Computed values

SrMgZnN2 (I4mm) by DFT (LDA) (remark: doubtful: the gap is so narrow that the bands may be crossed or inverted) => theoretical E_gap 0.13 eV
orthorhombic Pb3Si2C3 (Fmm2) by DFT-r2SCAN (remark: without LO-TO splitting) => highest optical phonon frequency at Γ 910 cm-1
orthorhombic ordered Sn0.125Ge0.125Si0.75 (Pmm2), at 3 GPa by ωB97X => theoretical minimum vertical band gap 5.183 eV
orthorhombic Cd2ZnMn6V3 (Cmmm) by DFT-r2SCAN (remark: doubtful) => net spin moment 1.19 μB per atom
monoclinic CuAu2FrS2 (C2/m) by DFT-PBEsol => harmonic mean of the directional hole effective masses 0.468 m0, G_VRH 6.94 GPa, Hill-averaged Young's modulus 17.90 GPa, Poisson's ratio from the Hill-averaged bulk and shear moduli 0.288, aggregate compressional wave velocity V_P 1.809 km/s
CaSnF6 (P312) by DFT-r2SCAN => crystallographic density D_x 3.713 g/cm3, avg. NN distance r_NN 2.009 angstrom, cell length a 5.253 angstrom, cell length c 5.105 angstrom, average distance from the Ca site to its 6 nearest neighbors 2.262 angstrom
monoclinic Ga5N2PAs2 (Cm) by PET-OMat-S (machine-learned potential) (remark: without LO-TO splitting) => highest optical phonon frequency at Γ 528 cm-1
triclinic Cd2Mg2Se2TeS (P1) by DFT-PBEsol => compression modulus 48 GPa
trigonal Sn2ZrS2Se4 (P3m1) by r2SCAN+D3(BJ) => softest optical mode frequency at q = 0 (negative if unstable) 20.15 cm-1
monoclinic GaInCu2O4 (P2/m) by DFT-PBEsol => Debye temperature derived from elastic moduli 397.6 K
Al2Se2Te (I41md), -4.5% uniaxial strain along [100], other dimensions held by rSCAN => theoretical E_gap 2.71 eV
CaPbTe2 (Cmmm) by DFT-HSE06 => crystallographic density D_x 6.196 g/cm3, avg. NN distance r_NN 3.227 angstrom, avg. distance from Pb to its 6 NNs 3.229 angstrom
trigonal Cu2MgBaP2 (P-3m1) by DFT-HSE06 => volume 18.8 Å³/atom
triclinic InAlY2I8 (P-1) by r2SCAN+rVV10 => harmonic mean of the directional hole effective masses 0.426 m0, largest normal-mode wavenumber at the simulation cell's Brillouin-zone center 183.4 cm-1, ΔE_mix vs. C2/m YAlI4 and C2/m YInI4 2.716 meV per atom
trigonal ZrSSe (P3m1), (0001) plane strained biaxially by +3% by r2SCAN+rVV10 => ΔE vs. the undeformed cell 19.27 meV per atom, average of the two in-plane principal stresses (tension taken as positive) 4.087 GPa
triclinic HgLi2Br2I2 (P1) by DFT-PBEsol => harmonic mean of the directional hole effective masses 0.830 m0, G_VRH 4.91 GPa, Hill-averaged Young's modulus 12.96 GPa, Poisson's ratio from the Hill-averaged bulk and shear moduli 0.320, aggregate compressional wave velocity V_P 1.991 km/s
tetragonal TaCs2OI4Br (I4mm) by DFT-r2SCAN => formation energy per atom -1.66 eV per atom
V2TaWGe8 (P-1) by PET-MAD-S 1.6 (machine-learned potential) => compression modulus 148 GPa
orthorhombic MoNbGe2Si2 (Amm2) by AM05 => near-Fermi-level density of states (DOS, window half-width ≈ 0.2 eV) 0.303 states/eV per atom
tetragonal SnMg2SrSi (I4mm) by PET-OMAD-S (machine-learned potential) => elastic stiffness c44 26.84 GPa, Poisson's ratio from the Hill-averaged bulk and shear moduli 0.254, aggregate compressional wave velocity V_P 4.563 km/s, polycrystalline transverse sound velocity 2.619 km/s, Debye temperature derived from elastic moduli 297.8 K
cubic CaF2 (Fm-3m) by MN15-L => theoretical minimum vertical band gap 7.000 eV [measured: smallest direct gap 12.1 eV (far-UV reflectance)]
trigonal Pb2MgSSe2 (P-3m1) by DFT-r2SCAN => theoretical E_gap 0.84 eV
oxide argyrodite Li6PO5Br by DFT-PBEsol => ε(0) 9.8
tetragonal AgLuYO2 (I4mm) by HISS => volume 17.8 Å³/atom